When Co₃Fe in P4/mmm, #123 is calculated with rev-vdW-DF2, the calculated band gap E_g is 0.0 eV.

We ran DFT (PBEsol) on tetragonal PbTiO3 in P4mm (-0.8% uniaxial strain along [110]) and found that its direction-averaged hole mass m_h (harmonic mean) is 0.470 mₑ, its energy relative to the unstrained structure is 0.253 meV/atom and its uniaxial stress (tension positive) is -1.130 GPa.

We ran DFT (PBE) on ordered In₀.₅Ga₀.₅Se₀.₅Te₀.₅ in Fmmm, #69 and found that its cell parameter a is 6.633 Å, its unit-cell parameter b is 11.74 Å, its lattice parameter c is 11.97 Å, its ρ is 5.570 g cm⁻³ and its average nearest-neighbor distance ⟨d_NN⟩ is 2.735 Å.

When NiFeB in Fmmm, #69 (-0.5% biaxial strain in the (100) plane) is calculated with DFT (PBEsol), the density of states within about 0.2 eV of the Fermi energy is 0.801 states/eV per atom, the DOS spin polarization near E_F is -12.36 %, the highest spin magnetic moment among all atomic sites is 1.653 μB, the energy relative to the unstrained structure is 0.740 meV/atom and the average in-plane stress (tensile positive) is -2.309 GPa.

We ran GFN1-xTB (tight binding) on Mo₃NbS₇Se in P3m1, #156 (-0.5% biaxial strain in the (0001) plane) (remark: doubtful: it relaxed to a cell whose proportions differ from the given one's by over 8%) and found that its density of states within about 0.4 eV of the Fermi energy is 0.257 states/eV per atom, its energy relative to the unstrained structure is 0.393 meV/atom and its average in-plane stress (tensile positive) is -0.856 GPa.

When nevskite (BiSe) (-1.5% biaxial strain in the (0001) plane) is calculated with PBE+D3(BJ), the mean atomic volume is 29 A^3/atom. Experimentally, unstrained BiSe (Fm-3m) has a volume of 26.87 Å³/atom (diffraction).

When Li2GeWO6 in P4/m is calculated with DFT (PBE) (remark: doubtful), the direction-averaged hole mass m_h (harmonic mean) is 2.247 mₑ.

We ran RPBE on Pt₃PdGe₂Si₂ in Pm, #6 and found that its density of states within about 0.2 eV of the Fermi energy is 0.279 states/eV per atom.

We ran SevenNet-0 (machine-learned potential) on LiSbS₂ in C2/c, #15 (-0.8% uniaxial strain along [010]) and found that its mean atomic volume is 21 A^3/atom.

We ran LAK on VWO5 in Pmn21 (+2.4% biaxial strain in the (001) plane, other dimensions held) and found that its highest spin magnetic moment among all atomic sites is 0.983 μB.

When BaNi2P2O8 in R-3 is calculated with PW91 (remark: doubtful: it includes the strain energy of another functional's geometry), the ΔH_f is -2.0 eV per atom.

When BiLi₄Ag₂Sb in P4/nmm, #129 (+1% uniaxial strain along [100]) is calculated with WC, the density of states within about 0.4 eV of the Fermi energy is 0.178 states/eV per atom.

When NiPdCoFe in Pmm2, #25 is calculated with DFT (PBEsol), the total magnetic moment per atom is 1.4 μB per atom. In experiments on Fe0.25Co0.25Ni0.25Pd0.25 (alloy, Fm-3m), the saturation moment per atom is 1.458 μB (50 K, isothermal magnetization curve).

When alpha-LiAlO2 in R-3m (at 3 GPa) is calculated with DFT (PBE), the direction-averaged hole mass m_h (harmonic mean) is 1.758 mₑ.

When GaIn₅P₆ in Pm, #6 is calculated with GW (G0W0@PBE), the calculated E_g (direct) is 1.362 eV.

When Cr₂Rb₄O₅ in Cm, #8 is calculated with PBE+U, the ΔH_f is -1.7 eV per atom.

We ran DFT (PBE) on NbNO in I41md (-1% uniaxial strain along [110]) and found that its cell parameter a is 3.926 Å, its lattice parameter c is 10.41 Å, its ρ is 5.086 g cm⁻³, its average nearest-neighbor distance ⟨d_NN⟩ is 1.940 Å, its shortest Nb–neighbor distance in the first coordination shell is 1.926 Å and its maximum first-shell Nb–neighbour separation r_max is 2.077 Å.

When AlGa₂In₃N₆ in Cm, #8 is calculated with DFT (PBE), the CBM effective mass is 0.08 mₑ.

When Mo₂YKO₆ in P-6m2, #187 is calculated with DFT (PBE) (remark: doubtful), the density of states within about 0.2 eV of the Fermi energy is 0.164 states/eV per atom and the DOS spin polarization near E_F is 81.99 %.

When VSe in Cmcm, #63 (at 2 GPa) is calculated with DFT-LDA, the total magnetic moment per atom is 0.0 μB per atom.

When ZrO₂ in Pbca, #61 is calculated with DFT (PBEsol), the bulk elastic modulus is 178 GPa. When ZrO2 (Pbca) is measured, the bulk modulus is 290 GPa (OI).

We ran DFT (PBE) on Ta₂Se₅ in Cmmm, #65 (remark: without LO-TO splitting) and found that its maximum zone-center phonon frequency (no LO-TO splitting) is 238 1/cm.

We ran r2SCAN meta-GGA on ZrSi3O8 in P3 (+0.8% uniaxial strain along [0001]) and found that its mean atomic volume is 18 A^3/atom.

When Ti₂Zr₃HfN₆ in Amm2, #38 (-3% biaxial strain in the (001) plane) is calculated with r2SCAN meta-GGA, the cell parameter a is 4.350 Å, the unit-cell parameter b is 4.349 Å, the lattice parameter c is 13.68 Å, the ρ is 8.112 g cm⁻³, the average nearest-neighbor distance ⟨d_NN⟩ is 2.167 Å and the shortest N–neighbor distance in the first coordination shell is 2.131 Å.